Simulation summary

Formula & Symmetry & System & measured & Functional & Remark & Result \\
\hline
Zn2Mg2SeTe3 & Pmm2 & - & - & WC & - & formation energy from the elements -0.63 eV/atom \\
GaInN2 & P-4m2 & neutral Va_{In} defect, supercell of 32 atoms & - & PBE & - & mean outward displacement of first-shell atoms from the defect site 0.137 Å; maximum host-atom displacement 0.154 Å \\
AlYO3 & R32 & neutral Va_{Y} defect, supercell of 40 atoms & - & PBE & - & mean outward displacement of first-shell atoms from the defect site 0.185 Å; maximum host-atom displacement 0.767 Å \\
wurtzite BeTe & P6_3mc & neutral Va_{Be} defect, supercell of 48 atoms & - & AM05 & doubtful & net spin magnetic moment per cell 0.442 μB; largest local spin magnetic moment μ_spin 0.042 μB \\
TiNb4N5 & I4/mmm & W_{Nb} defect (site 1 of 2), on 1 of 20 sublattice sites & - & PBE & - & mean density of states in a window of roughly ±0.4 eV centred on E_F 0.460 states/eV per atom \\
Ni2GeSi & Pmc2_1 & - & - & r2SCAN & doubtful: it includes the strain energy of another functional's geometry & formation energy from the elements -0.35 eV/atom \\
trigonal Te(0001) surface & P3_121 & 8.0 Å slab & - & PBEsol & doubtful & average nearest-neighbor distance 2.947 Å; shortest interatomic distance d_min 2.947 Å \\
CaSc2ZrO6 & P21/c & - & - & PBE & - & calculated minimum direct band gap 3.319 eV \\
Ru2GeSi & P4/mmm & - & - & PET-OMat-S (machine-learned potential) & - & incompressibility 226 GPa \\
Li2Mg & Cmcm & (100) surface, 9.8 Å film & - & PBEsol & - & workfunction 3.54 eV \\
GeSiO4(001) surface & P2_1/c & 4.7 Å slab & - & PBEsol & - & electron affinity 4.00 eV \\
VMnO4(001) surface & P2_1/c & 9.8 Å slab & - & MACE-MPA-0 (machine-learned potential) & - & E_surf 0.64 J/m² \\
AlSc2N3 & C2/m & neutral Al_{Sc} defect (site 1 of 2), supercell of 24 atoms & - & HSE06 & - & calculated largest gap near E_F 1.788 eV; calculated occupied-unoccupied gap 1.788 eV \\
TaTiSi2(11-20) surface & R-3m & 5.4 Å slab & - & PET-OMat-S (machine-learned potential) & - & E_surf 1.79 J/m² \\
wurtzite InP(10-10) surface & - & 7.3 Å slab & InP (F-43m): ionisation energy 5.85 eV & PBE & - & VBM depth below vacuum 5.21 eV \\
orthorhombic SnAg3(100) surface & - & 9.5 Å slab & - & PBE+D3 & doubtful: it includes the strain energy of another functional's geometry & E_surf 1.05 J/m² \\
face-centered cubic Ni(110) surface & - & 3.7 Å slab & - & PBEsol & - & average nearest-neighbor distance 2.319 Å; film thickness (nucleus to nucleus) 2.276 Å; shortest interatomic distance d_min 2.276 Å \\
δ-GaSe & P6_3mc & ultrathin sheet, 2-layer-thick film & GaSe (P-6m2): ionisation energy 5.4 eV (ultraviolet photoemission in ultrahigh vacuum) & PBE+D4 & - & VBM depth below vacuum 5.54 eV \\
Al2AsSb & R3m & Sn substituting for Al (next to 3 As and 1 Sb), 1 in 14 & - & PBE & - & calculated largest gap near E_F 0.212 eV; calculated occupied-unoccupied gap 0.000 eV \\
FeCo & - & (110)-oriented slab, ≈10 Å thick, Fe → Ag substitution at the outermost Fe sites & - & PBEsol & - & magnetic moment 1.62 μ_B/atom \\
BiSbSeTe2 & Pm & ultrathin sheet, layer count 1 & - & rev-vdW-DF2 & - & average electron effective mass 0.11 m_e \\
MoWSi4(100) surface & C2/m & 7.8 Å slab & - & PBE & - & E_surf 2.37 J/m² \\
NbTaN(11-20) surface & P3m1 & 4.7 Å slab & - & PBEsol & - & mean density of states in a window of roughly ±0.2 eV centred on E_F 0.761 states/eV per atom \\
Co2FeMn(110) surface & P4mm & 5.1 Å slab & - & SevenNet-0 (machine-learned potential) & - & E_surf 2.05 J/m² \\
SnSi3C4 & P3m1 & - & - & r2SCAN & - & calculated minimum direct band gap 2.975 eV \\
InScN2 & R-3m & - & - & PBE & - & calculated band gap E_g 1.91 eV \\
AlBN2 & P3m1 & (11-20) surface, 5.7 Å film & - & HSE06 & - & electron affinity 2.36 eV \\
face-centered cubic Ru & - & neutral C_{i} defect, 27-atom cell, μ_i = μ_i(pure element) & - & PET-OMat-S (machine-learned potential) & - & energy of formation 0.45 eV \\
ZnMgO2(11-20) surface & P3m1 & 9.8 Å slab & - & PBEsol & - & average nearest-neighbor distance 1.929 Å; film thickness (nucleus to nucleus) 8.235 Å; shortest interatomic distance d_min 1.870 Å \\
TiNbBa2O6 & P4/mmm & Cs_{Ba} defect, on 1 of 6 sublattice sites & - & PBE & doubtful & substitution energy 2.72 eV \\
Hf3Zr2S10 & C2/m & - & - & r²SCAN+D3(BJ) & - & calculated band gap E_g 1.23 eV \\
La2SSe2 & P-6m2 & - & - & PET-MAD-S 1.6 (machine-learned potential) & - & atomic volume 34.8 Å^3/atom \\